KCuH3 (Pm-3m, no. 221), with the lattice vectors of KCrH3 by PET-OMat-S (machine-learned potential) (remark: without LO-TO splitting) -> highest phonon wavenumber at q = 0 (without LO–TO splitting) 875 cm⁻¹
GeSi7 (Pm, no. 6), -2.4% uniaxial strain parallel to [001] by Tersoff (force field) (remark: without LO-TO splitting) -> highest phonon wavenumber at q = 0 (without LO–TO splitting) 543 cm⁻¹
In3Ga2BN6 (P3m1) by PET-OMAD-S (machine-learned potential) (remark: without LO-TO splitting) -> highest phonon wavenumber at q = 0 (without LO–TO splitting) 1112 cm⁻¹
Pb2HfNbO6 (P4/mmm, no. 123) by SevenNet-0 (machine-learned potential) (remark: without LO-TO splitting) -> highest phonon wavenumber at q = 0 (without LO–TO splitting) 606 cm⁻¹
Al4P3N (P-43m, no. 215) by PET-MAD-S 1.6 (machine-learned potential) (remark: without LO-TO splitting) -> highest phonon wavenumber at q = 0 (without LO–TO splitting) 521 cm⁻¹
In2GaPSb2 (I-4m2, no. 119), +2% strain along [001], no Poisson relaxation by PET-OMAD-S (machine-learned potential) (remark: without LO-TO splitting) -> highest phonon wavenumber at q = 0 (without LO–TO splitting) 276 cm⁻¹
NbMoSe2Te2 (P-6m2, no. 187) by PBE+D3(BJ) (remark: without LO-TO splitting) -> highest phonon wavenumber at q = 0 (without LO–TO splitting) 331 cm⁻¹
tetragonal scheelite NaO4I by DFT (PBE) (remark: without LO-TO splitting) -> highest phonon wavenumber at q = 0 (without LO–TO splitting) 798 cm⁻¹; vs measured: highest zone-centre phonon 847.3 cm⁻¹ (powder, 293 K, Raman)
3R-molybdenum ditelluride by DFT (LDA) (remark: without LO-TO splitting) -> highest phonon wavenumber at q = 0 (without LO–TO splitting) 288 cm⁻¹; vs measured: MoTe2 (P63/mmc): highest zone-centre phonon 290 cm⁻¹ (micro-Raman)
zinc tin nitride (R3m, no. 160) by PET-MAD-S 1.6+D3(BJ) (machine-learned potential) (remark: without LO-TO splitting) -> highest phonon wavenumber at q = 0 (without LO–TO splitting) 666 cm⁻¹
In7P3Sb4 (Imm2, no. 44) by MACE-MPA-0 (machine-learned potential) (remark: without LO-TO splitting) -> highest phonon wavenumber at q = 0 (without LO–TO splitting) 289 cm⁻¹
Si5C4Ge (I-4, no. 82), under biaxial strain of +0.5% in the (001) plane by PET-OMAD-S+D3(BJ) (machine-learned potential) (remark: without LO-TO splitting) -> highest phonon wavenumber at q = 0 (without LO–TO splitting) 775 cm⁻¹
In2AlP2Sb (I-4m2, no. 119), under biaxial strain of -0.75% in the (001) plane by DFT (PBE) (remark: without LO-TO splitting) -> highest phonon wavenumber at q = 0 (without LO–TO splitting) 369 cm⁻¹
RbCaInP2 (P-4m2), -2.4% biaxial strain in the (001) plane by DFT (PBEsol) (remark: without LO-TO splitting) -> highest phonon wavenumber at q = 0 (without LO–TO splitting) 331 cm⁻¹
WCr2B3 (Cmcm, no. 63) by SevenNet-0 (machine-learned potential) (remark: without LO-TO splitting) -> highest phonon wavenumber at q = 0 (without LO–TO splitting) 788 cm⁻¹
1T-titanium diselenide by optB88-vdW (remark: without LO-TO splitting) -> highest phonon wavenumber at q = 0 (without LO–TO splitting) 276 cm⁻¹
rutile tin dioxide, (110) in-plane biaxial strain of +2.4%, no out-of-plane cell relaxation by DFT (PBE) (remark: without LO-TO splitting) -> highest phonon wavenumber at q = 0 (without LO–TO splitting) 643 cm⁻¹; vs measured: unstrained SnO2 (rutile (cassiterite), P42/mnm): highest zone-centre phonon 773 cm⁻¹ (Raman)
SnGe3 (P-4m2, no. 115), under biaxial strain of +1% in the (100) plane by GFN1-xTB (tight binding) (remark: without LO-TO splitting) -> highest phonon wavenumber at q = 0 (without LO–TO splitting) 227 cm⁻¹
cubic ZrO2 (Fm-3m), at 16 GPa by rigid-ion Morse (force field) (remark: without LO-TO splitting) -> highest phonon wavenumber at q = 0 (without LO–TO splitting) 768 cm⁻¹; vs measured: ZrO2 (monoclinic, P21/c) at ambient pressure: highest zone-centre phonon 757 cm⁻¹ (highest Raman-active mode, Raman spectroscopy)
CsPbBr2I (Amm2, no. 38) by DFT (PBEsol) (remark: without LO-TO splitting) -> highest phonon wavenumber at q = 0 (without LO–TO splitting) 99 cm⁻¹
Pb2SSe (P2/m, no. 10), (010) in-plane biaxial strain of +2%, no out-of-plane cell relaxation by PET-MAD-S 1.6 (machine-learned potential) (remark: without LO-TO splitting) -> highest phonon wavenumber at q = 0 (without LO–TO splitting) 191 cm⁻¹
Sn2ZnSeTe2 (P3m1) by DFT (PBE) (remark: without LO-TO splitting) -> highest phonon wavenumber at q = 0 (without LO–TO splitting) 173 cm⁻¹
In3GaN4 (Pm) by GFN1-xTB (tight binding) (remark: without LO-TO splitting) -> highest phonon wavenumber at q = 0 (without LO–TO splitting) 446 cm⁻¹
CdCO3 (R-3c), on the lattice of ZnCO3 by DFT (PBE) (remark: without LO-TO splitting) -> highest phonon wavenumber at q = 0 (without LO–TO splitting) 1516 cm⁻¹; vs measured: unstrained CdCO3 (R-3c): highest zone-centre phonon 1393 cm⁻¹ (powder, Raman at ambient conditions)
C2Si (P3m1, no. 156), under biaxial strain of -1.2% in the (0001) plane by non-SCC DFTB (tight binding) (remark: without LO-TO splitting) -> highest phonon wavenumber at q = 0 (without LO–TO splitting) 1150 cm⁻¹
Cu2InGaO4 (P-3m1, no. 164) by PBE+D3(BJ) (remark: without LO-TO splitting) -> highest phonon wavenumber at q = 0 (without LO–TO splitting) 708 cm⁻¹
Al3Sn (P63/mmc, no. 194) by PET-OMAD-S (machine-learned potential) (remark: without LO-TO splitting) -> highest phonon wavenumber at q = 0 (without LO–TO splitting) 246 cm⁻¹
Ti3AlN (Pm-3m), +3% uniaxial strain along [110] by DFT (r2SCAN) (remark: without LO-TO splitting) -> highest phonon wavenumber at q = 0 (without LO–TO splitting) 668 cm⁻¹
Ta2ZrN3 (P-6, no. 174) by PET-OMat-S (machine-learned potential) (remark: without LO-TO splitting) -> highest phonon wavenumber at q = 0 (without LO–TO splitting) 676 cm⁻¹
TiSiN2O (Cc, no. 9), with the lattice vectors of GeSiN2O by DFT (PBE) (remark: without LO-TO splitting) -> highest phonon wavenumber at q = 0 (without LO–TO splitting) 976 cm⁻¹
CdZnO2 (P3m1, no. 156) by PET-MAD-S 1.6 (machine-learned potential) (remark: without LO-TO splitting) -> highest phonon wavenumber at q = 0 (without LO–TO splitting) 541 cm⁻¹
Mg10TlPb (C2) by PET-MAD-S 1.6 (machine-learned potential) (remark: without LO-TO splitting) -> highest phonon wavenumber at q = 0 (without LO–TO splitting) 246 cm⁻¹